Computed values

## orthorhombic Hf$_3$Si$_3$P$_8$ (Imm2)
PET-MAD-S 1.6 (machine-learned potential) results
volume: 20.1 Å^3/atom

## rhombohedral Cs$_2$LiInCl$_6$ (R$\bar{3}$m)
MACE-MPA-0 (machine-learned potential) results
volume: 29.6 Å^3/atom
experiment: volume = 28.02 Å³/atom (diffraction)

## TiVFe2 (P4/mmm), +1.2% uniaxial strain along [001]
MACE-MPA-0 (machine-learned potential) results
volume: 12.4 Å^3/atom

## pyrite-type palladium diantimonide
CHGNet 0.3.0 (machine-learned potential) results
volume: 23.6 Å^3/atom
experiment: volume = 22.45 Å³/atom (diffraction)

## NbSSe (P-6m2), +0.5% uniaxial strain along [1-100]
PBE+D3(BJ) results
volume: 19.9 Å^3/atom

## delafossite copper aluminum dioxide (R$\bar{3}$m)
PBE+U results
volume: 10.4 Å^3/atom
experiment: volume = 10.04 Å³/atom (diffraction)

## hexagonal WMoSe$_4$ (P$\bar{6}$m2)
PBE+D3(BJ) results
volume: 19.8 Å^3/atom

## rhombohedral AlBN$_2$ (R3m), +0.5% biaxial strain parallel to (0001)
PET-MAD-S 1.6 (machine-learned potential) results
volume: 8.2 Å^3/atom

## rhombohedral LiSbTe$_2$ (R$\bar{3}$m)
PBE+D3 results
volume: 27.9 Å^3/atom

## tetragonal SnSiC$_2$ (P$\bar{4}$m2)
rSCAN results
volume: 12.9 Å^3/atom

## ScInN2 (R-3m), -1.2% biaxial strain in the (0001) plane
LDA results
volume: 11.5 Å^3/atom

## trigonal CoAgCu$_2$Al$_6$ (P3m1), +1.6% strain applied along the [0001] axis
SevenNet-l3i5 (machine-learned potential) results
volume: 15.5 Å^3/atom

## monoclinic CoNiGeSi (P2$_1$/m)
PBEsol results
volume: 12.3 Å^3/atom

## orthorhombic SnSi$_3$ (Pmma)
PBE results
volume: 23.7 Å^3/atom

## monoclinic WRe$_2$SnTe$_8$ (Pm)
PBE+D3(BJ) results
volume: 25.4 Å^3/atom

## orthorhombic LaTaN$_2$O (Fmmm)
PBEsol results
volume: 12.9 Å^3/atom

## 8H-zinc monosulfide, at 6 GPa
PBEsol results
volume: 18.0 Å^3/atom
experiment: ZnS (8-layer polytype, P63mc) at ambient pressure: volume = 19.71 Å³/atom (diffraction)

## rock-salt NaBr (Fm-3m)
PET-MAD-S 1.6 (machine-learned potential) results
volume: 26.3 Å^3/atom
experiment: volume = 26.65 Å³/atom (305 K, diffraction)

## hexagonal carbon dioxide (P6$_2$22)
PBEsol results
volume: 8.1 Å^3/atom
experiment: CO2 (Pa-3): volume = 14.82 Å³/atom (150 K, diffraction)

## rhombohedral Ga$_2$PAs (R3m)
GFN1-xTB (tight binding) results
volume: 23.2 Å^3/atom

## tetragonal CoNi$_4$Si$_{10}$ (I4/mmm), -1% strain applied along the [100] axis
GFN1-xTB (tight binding) results
volume: 14.6 Å^3/atom

## trigonal Co$_5$Pt$_3$SiGe$_3$ (P3m1)
PBEsol results
volume: 12.7 Å^3/atom

## tetragonal BSbO$_4$ (I4$_1$/amd)
SevenNet-l3i5 (machine-learned potential) results
volume: 9.3 Å^3/atom

## rhombohedral diindium trisulfide (R$\bar{3}$m), +0.75% biaxial strain parallel to (0001)
PBE+D3(BJ) results
volume: 22.3 Å^3/atom
experiment: unstrained In2S3 (R-3c): volume = 21.83 Å³/atom (diffraction)

## orthorhombic WTiSi$_2$ (Pmc2$_1$), -1% strain applied along the [001] axis
MACE-MPA-0 (machine-learned potential) results
remark: doubtful: it relaxed to a cell whose proportions differ from the given one's by over 8%
volume: 14.1 Å^3/atom

## Na3AsS4 (I-43m)
LDA results
volume: 20.3 Å^3/atom

## monoclinic SnSi$_4$CGe$_4$ (Cm)
GFN1-xTB (tight binding) results
volume: 20.6 Å^3/atom

## Ru4Ir (P-3m1), -1% uniaxial strain along [0001]
CHGNet 0.3.0 (machine-learned potential) results
volume: 14.0 Å^3/atom

## orthorhombic MnFe$_2$ (Fmmm), -1.6% biaxial strain parallel to (010)
PET-OMat-S (machine-learned potential) results
volume: 11.0 Å^3/atom

## cubic titanium(IV) oxide (Fd$\bar{3}$m)
rev-vdW-DF2 results
volume: 24.6 Å^3/atom
experiment: TiO2 (P42/mnm): volume = 10.41 Å³/atom (diffraction)

## orthorhombic Lu$_2$Ni$_3$Si$_5$ (Ibam)
revPBE results
volume: 14.9 Å^3/atom

## rhombohedral Li$_2$TaNbO$_6$ (R$\bar{3}$), at 4 GPa
SevenNet-0 (machine-learned potential) results
volume: 10.7 Å^3/atom